According to DFT (r2SCAN), HgGe2SnSe4 (Cmmm) (on the lattice of HgGe2SnS4) has a D(E) averaged from about 0.2 eV below to about 0.2 eV above E$_{F}$ of 0.251 states/eV per atom. At the optB88-vdW level, trigonal Pb$_{7}$Bi$_{2}$ (P$\bar{3}$1m) (remark: doubtful: the k-mesh, or the interpolation on it, may be too coarse) shows a D(E) averaged from about 0.2 eV below to about 0.2 eV above E$_{F}$ of 0.614 states/eV per atom. According to DFT (r2SCAN), trigonal Ba$_{3}$HfMn$_{2}$O$_{9}$ (P3m1) has an E$_{form}$ of -2.95 eV/atom. According to DFT (r2SCAN), cubic UCo$_{2}$ (Fd$\bar{3}$m) has a magnetization M of 0.27 μB/atom. Experiment gives C6H2Cl2O4 (P21/c) a volume of 12.31 Å³/atom (100 K, diffraction). At the r2SCAN+D3(BJ) level, monoclinic C$_{6}$H$_{2}$Cl$_{2}$O$_{4}$ (P2$_{1}$/c) shows an atomic volume of 12.1 Å³/atom. At the PBEsol+U level, RbNiO6I (P312) (at 1.5 GPa) shows an electron band mass of 2.71 m_e. According to rev-vdW-DF2, rhombohedral WS$_{2}$ (tungsten disulfide) (R$\bar{3}$m) has a D(E) averaged from about 0.2 eV below to about 0.2 eV above E$_{F}$ of 0.388 states/eV per atom and a mean magnitude of the group velocity on the Fermi surface of 4.522 10⁵ m/s. At the HSE06+D3 level, BF2 (P21/c) (at 2 GPa) shows a theoretical minimum direct band gap of 6.903 eV. According to LAK, monoclinic Lu$_{2}$AlNbO$_{7}$ (Cm) (+1.6% biaxial strain in the (001) plane, other dimensions held) (remark: doubtful) has an electron band mass of 2.88 m_e. According to r2SCAN+rVV10, monoclinic SnCd$_{7}$Se$_{4}$Te$_{4}$ (Pm) has a ⟨d⟩ from the Cd site to its 3 NNs of 2.874 Å. At the evGW0@PBEsol level, orthorhombic Ca$_{3}$MgS$_{4}$ (Cmmm) shows a theoretical minimum direct band gap of 4.467 eV and a 50th-percentile optical transition energy of 8.581 eV. According to PBEsol0, tetragonal CO$_{2}$ (carbon dioxide) (P4$_{2}$/mnm) (at 1.5 GPa) has a theoretical energy gap of 9.06 eV. At the hybrid DFT (HSE06) level, Au5Al (P4/mmm) (remark: doubtful: it relaxed to a cell whose proportions differ from the given one's by over 8%) shows an atomic volume of 17.1 Å³/atom. At the M06-SX level, Ba2UCrO6 (Fm-3m) (remark: doubtful) shows a theoretical energy gap of 5.08 eV. Experimentally, unstrained Ge (P43212) has a volume of 20.45 Å³/atom (diffraction). According to MACE-MPA-0 (machine-learned potential), germanium-III (-0.5% biaxial strain in the (001) plane) has an atomic volume of 21.8 Å³/atom. At the rev-vdW-DF2 level, Co2CuAl (P4/mmm) shows a theoretical energy gap of 0.00 eV. At the DFT-PBEsol level, monoclinic La$_{3}$Ru$_{2}$Ge$_{3}$ (C2/m) shows a Debye characteristic temperature from elastic data of 248.0 K. According to SevenNet-0 (machine-learned potential), tetragonal Mn$_{2}$Co$_{4}$SiGe (P4/mmm) has a Voigt–Reuss–Hill shear modulus of 39.72 GPa, a VRH-averaged elastic modulus E of 111.5 GPa, an elastic constant C$_{11}$ of 273.8 GPa, an elastic constant C$_{12}$ of 107.3 GPa, an elastic constant C$_{13}$ of 189.4 GPa and an elastic constant C$_{33}$ of 219.0 GPa. According to DFT-PBEsol, trigonal Al$_{4}$Pb (P$\bar{3}$m1) has a theoretical energy gap of 0.00 eV. According to hybrid DFT (HSE06), monoclinic Al$_{3}$Ga$_{3}$S$_{6}$TeSe$_{2}$ (Cm) (+2% biaxial strain in the (001) plane) has an a of 13.18 Å, a lattice parameter b of 11.37 Å, a lattice constant c of 5.390 Å, a crystal density of 3.481 g cm⁻³, an average distance from each atom to its closest neighbor of 2.328 Å and a smallest first-neighbour distance of tellurium of 2.522 Å. As measured, SnS2 (P-3m1) has a band gap of 2.1 eV (n-type). According to HSE06+D3, rhombohedral SnS$_{2}$ (tin disulfide) (R$\bar{3}$m) has a theoretical energy gap of 2.18 eV. According to hybrid DFT (HSE06), monoclinic YAgCd (C2/m) (remark: doubtful: it relaxed to a cell whose proportions differ from the given one's by over 8%) has a Debye characteristic temperature from elastic data of 192.8 K. According to DFT (r2SCAN), antiperovskite La$_{3}$InN (+1.5% biaxial strain in the (001) plane) has a lowest zone-center optical phonon frequency (negative if imaginary) of 78.86 cm^-1. According to MACE-MPA-0 (machine-learned potential), WPt7 (Fm-3m) (remark: without LO-TO splitting) has a highest-frequency Γ mode without LO–TO splitting of 185 cm^-1. According to DFT (r2SCAN), trigonal YCuS$_{2}$ (P3m1) has an E$_{form}$ of -1.63 eV/atom. At the PET-OMat-S (machine-learned potential) level, orthorhombic VPd$_{4}$Au$_{3}$ (Fmmm) shows a Voigt–Reuss–Hill shear modulus of 48.83 GPa, a VRH-averaged elastic modulus E of 132.5 GPa, a ν$_{VRH}$ of 0.356, an aggregate compressional wave velocity V$_{P}$ of 3.975 km s⁻¹, a polycrystalline shear wave velocity of 1.878 km s⁻¹ and a Debye characteristic temperature from elastic data of 249.7 K. At the MACE-MPA-0 (machine-learned potential) level, paramontroseite vanadium dioxide (-2.4% biaxial strain in the (010) plane, other dimensions held) (remark: doubtful: it relaxed to a cell whose proportions differ from the given one's by over 8%) shows a ΔE vs. the undeformed cell of 11.48 meV/atom and a mean in-plane normal stress in the tension-positive convention of -6.658 GPa. At the DFT-PBEsol level, tetragonal FePt$_{2}$Zn (P4/mmm) (+1.2% biaxial strain in the (001) plane) shows a strain perpendicular to the (001) plane of -1.468 %. Measurements on CuAl0.5Ga0.5Se2 (alloy) find a band gap of 2.21 eV (single crystal, 10 K, from A exciton series, wavelength-modulated reflectivity). At the hybrid DFT (HSE06) level, orthorhombic Cu$_{2}$GaAlSe$_{4}$ (Aem2) shows a theoretical energy gap of 0.83 eV. According to DFT-PBEsol, tetragonal K$_{2}$SnBrI$_{3}$ (I4mm) has an electron band mass of 0.14 m_e. According to DFT (r2SCAN), MnIn2S2Se2 (C2) (spins up-up-down) has a magnetization M of 0.24 μB/atom. At the DFT (LDA) level, tetragonal Mn$_{2}$Pt$_{2}$PdNi (P4mm) (remark: doubtful: it relaxed to a cell whose proportions differ from the given one's by over 8%) shows an E$_{form}$ of -0.02 eV/atom.